First-principles data

Cu2CdSiS4 (P-42m) by DFT-HSE06 -> atomic volume 19.6 Å^3/atom; vs measured: Cu2CdSiS4 (Pmn21): volume 19.24 Å³/atom (diffraction)